First-principles data

## rutile molybdenum dioxide in P4₂/mnm
PBE results
lattice constant a: 4.670 Å
lattice constant c: 3.200 Å
measured: a = 4.847, c = 2.814 Å (diffraction)

## gamma-silicon nitride in Fd-3m, substitutional aluminum on the silicon site (4-fold site), 1 in 12
PBE results
lattice constant a: 7.831 Å
mean distance from the doped site to its 4 nearest neighbours: 1.873 Å
change in volume per atom: 1.667 %

## Al₂Mg in I4₁/amd, under +1.5% of biaxial strain in the (001) plane
PBEsol results
lattice constant a: 5.476 Å
lattice constant c: 7.503 Å

## half-Heusler NiSbSc in F-43m, substitutional silver on the nickel site, 12.5% Ag
r2SCAN results
lattice constant a: 6.136 Å
mean distance from the doped site to its 8 nearest neighbours: 2.760 Å
change in volume per atom: 2.580 %

## TaRuCo2 in P4/mmm, Pd substituting for Ru, 25% Pd
PBE results
lattice constant a: 3.755 Å
lattice constant c: 3.700 Å
mean distance from the doped site to its 12 nearest neighbours: 2.662 Å
change in volume per atom: 0.462 %

## InO₄ScZn in R3m
PBEsol results
lattice constant a: 3.395 Å
lattice constant c: 26.38 Å
density: 5.471 g/cm³
mean distance to the nearest neighbour: 2.025 Å
shortest distance between two atoms: 1.960 Å

## GePd₂Pt₂Si₃ in Pm
r2SCAN results
lattice constant a: 5.650 Å
lattice constant b: 3.562 Å
lattice constant c: 12.15 Å
β of the conventional cell: 90.21 °

## NiPdSi in P31m, substitutional gallium on the silicon site (next to 3 Ni and 6 Pd), 1 in 9
LDA results
lattice constant a: 6.038 Å
lattice constant c: 3.439 Å
mean distance from the doped site to its 9 nearest neighbours: 2.495 Å
change in volume per atom: 0.617 %

## silicon clathrate VIII
PBE results
lattice constant a: 10.12 Å

## CoCuSi₂ in Pmc2₁
PBE results
lattice constant a: 3.358 Å
lattice constant b: 5.764 Å
lattice constant c: 5.245 Å
density: 5.843 g/cm³
mean distance to the nearest neighbour: 2.306 Å
shortest distance between two atoms: 2.268 Å

## AlCu in P-6m2
PBE results
lattice constant a: 2.798 Å
lattice constant c: 4.062 Å

## S₃SeTaW in P3m1
r2SCAN+D3(BJ) results
lattice constant a: 3.279 Å
lattice constant c: 12.43 Å

## GeSi₄ in Cm, substitutional arsenic on the germanium site (site 2 of 2), 1 in 6
r2SCAN results
lattice constant a: 6.697 Å
lattice constant b: 3.873 Å
lattice constant c: 15.95 Å
mean distance from the doped site to its 4 nearest neighbours: 2.421 Å
change in volume per atom: -0.327 %

## lithium niobite (LiNbO₂), under +1% of biaxial strain in the (0001) plane
PBE results
lattice constant a: 2.948 Å
lattice constant c: 10.49 Å
measured: unstrained LiNbO2 (hexagonal, P63/mmc): a = 2.906, c = 10.447 Å (X-ray powder diffraction)

## Ba3Sr3Pb2O2 in P-4m2
PBE results
lattice constant a: 5.404 Å
lattice constant c: 10.75 Å
density: 5.933 g/cm³
mean distance to the nearest neighbour: 2.886 Å
mean distance from O to its 6 nearest neighbours: 2.698 Å

## C₂SiTa in R3m
PBEsol results
lattice constant a: 3.190 Å
lattice constant c: 16.57 Å
density: 7.950 g/cm³
mean distance to the nearest neighbour: 1.956 Å
shortest distance between two atoms: 1.917 Å

## AlRu₂Ta in P4/mmm, substitutional germanium on the aluminum site, 12.5% Ge
PBE results
lattice constant a: 3.117 Å
lattice constant c: 6.099 Å
mean distance from the doped site to its 8 nearest neighbours: 2.645 Å
change in volume per atom: -0.021 %

## Al₂As₃Ga₂Sb in Pmm2
PBEsol results
lattice constant a: 4.093 Å
lattice constant b: 8.197 Å
lattice constant c: 5.781 Å
density: 4.622 g/cm³
mean distance to the nearest neighbour: 2.482 Å
mean distance from Al to its 4 nearest neighbours: 2.511 Å

## PtSe₆SnZr, 2D sheet
PBEsol results
lattice constant a: 6.427 Å
height between the outermost atoms: 3.077 Å

## HfSe₄Sn in P2/m
PBE+D3(BJ) results
lattice constant a: 6.002 Å
lattice constant b: 3.761 Å
lattice constant c: 6.681 Å

## PbSi in P6₃mc
PBE results
lattice constant a: 4.431 Å
lattice constant c: 7.271 Å
density: 6.320 g/cm³
mean distance to the nearest neighbour: 2.714 Å
shortest distance between two atoms: 2.714 Å

## hcp Ni in P63/mmc
PBE results
lattice constant a: 2.483 Å
lattice constant c: 4.087 Å
density: 8.931 g/cm³
mean distance to the nearest neighbour: 2.483 Å
shortest distance between two atoms: 2.483 Å
measured: a = 2.5, c = 4.09 Å (hexagonal, condensed from nickel vapour); Ni (Fm-3m): density = 8.85 g/cm³ (99.0% Ni, annealed)

## BiSb₃Se₂Te₄ in Pm
PBE+D3(BJ) results
lattice constant a: 7.297 Å
lattice constant b: 4.208 Å
lattice constant c: 10.10 Å
density: 6.859 g/cm³
mean distance to the nearest neighbour: 2.981 Å
β of the conventional cell: 103.9 °

## zinc tin antimonide, slab cut parallel to the (110) plane, about 9 Å thick
PBEsol results
lattice constant a: 7.714 Å
lattice constant b: 7.714 Å
mean distance to the nearest neighbour: 2.669 Å
height between the outermost atoms: 7.276 Å